Simulation summary

DFT (PBEsol) predicts that the (100) surface of HfTiNi2 [P21/m] (4.7 Å film) (remark: doubtful) has a density of states N(E) averaged over approximately EF ± 0.2 eV of 1.030 states/eV per atom. SCAN+rVV10 gives Ti2TaBi [P4/mmm] a density of states N(E) averaged over approximately EF ± 0.2 eV of 0.792 states/eV per atom and a Fermi velocity averaged over the Fermi surface of 3.313 10⁵ m/s. r2SCAN+D3(BJ)+SOC gives a Zn_Ga center in YAu₂Ga₂ [I4/mmm, #139] (1 in 10) a density of states N(E) averaged over approximately EF ± 0.4 eV of 0.440 states/eV per atom. r2SCAN meta-GGA gives a (101) film of Mn2Co4Ga2C (about 8 Å thick (on the ordered crystal's own axes)) (remark: doubtful) a work function φ of 4.34 eV. SOGGA gives the (112̄0) facet of InSnSb [P6₃mc, #186] (4.2 Å film) a work function φ of 4.18 eV. r2SCAN meta-GGA predicts that a neutral Mo-on-Ir antisite in MoIrSi [Pnma] (24-atom cell, from the pure elements) has a formation enthalpy of 1.50 eV. MVS gives a (001) thin film of Sc₂GaSn₃ (about 8 Å thick (on the ordered crystal's own axes)) a computed band gap of 0.00 eV. DFT (PBEsol) predicts that the (001) surface of CaAg4P2 [P42/mnm] (8.2 Å film) (remark: doubtful) has a work function φ of 4.73 eV. HSE06 hybrid DFT predicts that the (0001) facet of TiMo₄ [R3̄m, #166] (9.1 Å film) has a density of states N(E) averaged over approximately EF ± 0.2 eV of 0.600 states/eV per atom. rVV10 gives Zr substituting for W (site 2 of 2) in W2TiMoSe8 [Cm] (1 in 4) an energy of substitution of -1.23 eV. TASK gives a neutral Vac_Ta center (site 1 of 2) in Ta₃V₂N₅ [P6̄m2, #187] (40-atom cell) a density of states N(E) averaged over approximately EF ± 0.4 eV of 0.160 states/eV per atom. r2SCAN meta-GGA predicts that Cd substituting for Al (site 1 of 2) in ScInAl2N4 [Pmm2] (1 in 8) (remark: doubtful) has a total spin magnetic moment of the cell of 0.407 μB and a largest atomic spin magnetic moment of 0.064 μB. r2SCAN meta-GGA predicts that a Cu_Pd center in MgPtPd₂ [P4/mmm, #123] (1 in 16) has a density of states N(E) averaged over approximately EF ± 0.4 eV of 0.747 states/eV per atom. r2SCAN0 predicts that wolframite-type NiMoO₄ (remark: not the ground state) has a computed widest band gap in the vicinity of the Fermi level of 4.024 eV, a computed gap between the highest occupied and lowest unoccupied levels of 4.024 eV and a largest atomic spin magnetic moment of 1.772 μB. Experiment gives it a band gap of 1.7 eV (polycrystal, 295 K, optical reflectance edge). Experiment gives NiMoO4 (C2/m) an ordered moment of 1.45 μB (for Ni, 1.5 K, neutron powder diffraction). r2SCAN meta-GGA gives Nb3Ru [Immm] a density of states N(E) averaged over approximately EF ± 0.2 eV of 0.584 states/eV per atom and a Fermi velocity averaged over the Fermi surface of 5.568 10⁵ m/s. PET-MAD-S 1.6 (machine-learned potential) predicts that a neutral V_Te center (site 2 of 3) in Pb₈Se₃Te₅ [Pmm2, #25] (32-atom cell, from the pure elements) has a formation enthalpy of 2.23 eV. DFT (PBEsol) gives the (112̄0) facet of In₄N₃As [P3m1, #156] (5.5 Å film) a surface formation energy of 0.87 J m-2. DFT-LDA predicts that a Br_Se center (4-fold site) in Ti₃Se₄ [P6₃/m, #176] (1 in 16) has a density of states N(E) averaged over approximately EF ± 0.4 eV of 0.640 states/eV per atom. HSE12s gives the (100) facet of LaAg₂Zn₂ [I4/mmm, #139] (6.4 Å film) a computed band gap of 0.00 eV. PET-OMat-S (machine-learned potential) predicts that a Pd_Pt center in Y₄Rh₃Pt [P4/mmm, #123] (1 in 4) has an energy of substitution of 0.63 eV. TPSS gives MoWO₆ [P4mm, #99] (remark: doubtful: it includes the strain energy of another functional's geometry) an enthalpy of mixing ΔH_mix from the P4/nmm end members WO₃ and MoO₃ of 2.201 meV per atom. HSE06+D3(BJ) gives a neutral V_Se center (site 2 of 5) in Ta₂Sn₃Se₁₀ [P1̄, #2] (30-atom cell, from the pure elements) (remark: doubtful: it includes the strain energy of another functional's geometry) a formation enthalpy of 2.21 eV. HSE06 hybrid DFT predicts that the (11-20) surface of CsReF6 [R-3] (4.0 Å film) has a computed band gap of 2.14 eV. DFT (PBEsol) gives the (112̄0) facet of KLuO₂ [P6₃/mmc, #194] (8.4 Å film) a computed direct band gap of 1.845 eV.